First-principles data

Compound	Space group	Case	Theory	Remark	Result	experimental value
In3PAs2	Pm	Ge substituting for P (site 1 of 2), 1 in 4	hybrid DFT (HSE06)	doubtful: it includes the strain energy of another functional's geometry	substitutional energy 1.6 eV	-
CeTi2O6	P-31m	(11-20)-oriented surface, 5.1 Å thick film	hybrid DFT (HSE06)	-	theoretical lowest direct band-gap energy E_dir 3.575 eV	bulk CeTi2O6 (C2/m): band gap 2.7 eV
Sc4Ag2ZnGa	R-3m	-	MACE-MPA-0 (machine-learned potential)	-	V/N 20 Å³ per atom	-
YRh2Pt	C2/m	Ag substituting for Pt (site 1 of 2), 1 in 9	DFT (r2SCAN)	-	N(E) within ~0.4 eV of E_F 0.635 states/eV per atom	-
Mg5ZnO6	P-4m2	-	r2SCANh	-	theoretical maximum gap around the Fermi energy 3.658 eV; theoretical energy of the lowest unoccupied state relative to the highest occupied state 3.658 eV	-
YCu6O8	Fm-3m	neutral yttrium vacancy defect, 60-atom supercell	DFT (r2SCAN)	-	mean radial displacement of the defect's first coordination shell (positive outward) -0.028 Å; maximum change in position of a host atom 0.063 Å	-
Mg2Al2S2Se3	P-3m1	-	PET-OMat-S+D3(BJ) (machine-learned potential)	-	C44 13.47 GPa; VRH Poisson's ratio 0.264	-
cesium nonachlorodibismuthate (Cs3Bi2Cl9)	P321	(10-11)-oriented surface, 10.8 Å thick film	MS0	-	theoretical electronic band gap 3.3 eV	bulk Cs3Bi2Cl9 (Pnma): optical gap 3.28 eV (spectroscopic ellipsometry)
WCr2BiO8	Cmmm	neutral Cr vacancy, 24-atom cell	PBEsol+DMFT	-	long-time d-shell moment in the paramagnet (maximum over sites) 2.771 μB; largest instantaneous d-shell magnetic moment 2.993 μB	-
Pt2NiAl4	R-3m	-	DFT (r2SCAN)	-	N(E) within ~0.2 eV of E_F 0.388 states/eV per atom	-
Sr2Pt4Al3Si	C222	nickel on the aluminum site (4-fold site), 1 in every 9 substituted	DFT (PBEsol)	-	N(E) within ~0.4 eV of E_F 0.487 states/eV per atom	-
CaInGaF6	P312	neutral Li interstitial, 27-atom cell, from the pure elements	DFT (PBEsol)	-	defect formation energy -1.0 eV	-